TaO₂ (tantalum dioxide) (P2₁/c) / DFT (PBEsol) / formation energy: -2.68 eV atom⁻¹
Rb₃KZn₂Pb₂ (Pm) / PET-OMAD-S (machine-learned potential) / formation energy: -0.09 eV atom⁻¹
WCu₃Al₂ (P6₃/mmc) / SevenNet-0 (machine-learned potential) (remark: without LO-TO splitting) / highest Γ-point phonon frequency: 288 cm-1
Li₂TaO₃ (C2/m), Imm2 configuration / SCAN+rVV10 (remark: doubtful: it includes the strain energy of another functional's geometry) / relative energy E_rel (reference: C2/m ordering): -5.500 meV atom⁻¹
B2 CoGa, +0.75% (111) biaxial strain / DFT (PBEsol) / volume: 11.5 Å³ per atom [experiment: unstrained CoGa (Pm-3m): volume 11.98 Å³/atom (diffraction)]
Fe₇Mn (Cmmm) / MACE-MPA-0 (machine-learned potential) / compression modulus: 165 GPa
cubic Laves phase TiCo₂ / PBEsol+DMFT / largest persistent d-electron local moment in the paramagnet: 0.226 μ_B / largest instantaneous d-shell magnetic moment: 1.634 μ_B / mass enhancement m*/m: 1.401
C₃H₆N₈ (P1̄) / PBEsol+D3(BJ) / calculated band gap: 3.95 eV